Calculated properties

When Ra3BaO4 (#65) is calculated with r²SCAN+D4, the calculated lowest direct band-gap energy E_dir is 2.197 eV. We ran HISS on CaInSiH (#156) (in the CaInGeH lattice) and found that its calculated lowest direct band-gap energy E_dir is 1.895 eV. We ran SCAN on InGaAlBAs4 (#82) (in the InGaAlBP4 lattice) and found that its calculated lowest direct band-gap energy E_dir is 1.128 eV. We ran vdW-DF2 on KRbH2F4 (#97) and found that its calculated lowest direct band-gap energy E_dir is 6.649 eV. When half-Heusler ZrCoAs is calculated with HSE06, the calculated lowest direct band-gap energy E_dir is 2.735 eV and the directional harmonic mean hole mass ⟨1/mh*⟩⁻¹ is 1.072 m_e. When In0.5Ga0.5N (alloy, wurtzite, P63mc) is measured, the band gap is 1.75 eV (film, 295 K, optical absorption). We ran r²SCAN on GaInN2 (#31) and found that its calculated lowest direct band-gap energy E_dir is 0.646 eV. Experiment gives ZnTe (F-43m) a band gap of 2.26 eV (bulk). When zinc telluride (ZnTe) (#181) is calculated with GW (G0W0 from r²SCAN), the calculated lowest direct band-gap energy E_dir is 1.478 eV. We ran PBE0 on TiTeHI (#160) (in the TiSeHI lattice) and found that its calculated lowest direct band-gap energy E_dir is 2.810 eV. When InHCl (#139) (pressurized to 6 GPa) is calculated with HISS, the calculated lowest direct band-gap energy E_dir is 3.286 eV. Experimentally, LaLuO3 (Pnma) has an optical gap of 5.6 eV (perovskite). We ran r²SCAN+D3(BJ)-ATM on orthorhombic lanthanum lutetium oxide and found that its calculated lowest direct band-gap energy E_dir is 4.646 eV. We ran HSE12 on MgZnSSe (#25) (biaxially strained by +2% in the (001) plane) and found that its calculated lowest direct band-gap energy E_dir is 3.463 eV, its E_strain is 3.314 meV/atom and its mean biaxial stress (tension positive) is 1.282 GPa. When CdZn4Se4Te (#160) is calculated with HSE06, the calculated lowest direct band-gap energy E_dir is 0.663 eV. When CuMn2InTe4 (I-42m) is calculated with B3LYP, the calculated lowest direct band-gap energy E_dir is 2.049 eV, the Voigt–Reuss–Hill shear modulus is 16.74 GPa, the Hill-averaged Young's modulus is 43.64 GPa, the largest local magnetic moment (spin contribution) is 4.547 μB, the Poisson's ratio (Voigt–Reuss–Hill average) is 0.304 and the polycrystalline longitudinal sound velocity is 3.434 km s⁻¹. We ran CAM-B3LYP on phenacite-type germanium nitride and found that its calculated lowest direct band-gap energy E_dir is 6.970 eV. We ran HSE06 on hafnium germanate (HfGeO4) (#47) and found that its calculated lowest direct band-gap energy E_dir is 2.999 eV. When thallium bismuth telluride (TlBiTe2) (#160) is calculated with HSE06, the calculated lowest direct band-gap energy E_dir is 0.917 eV.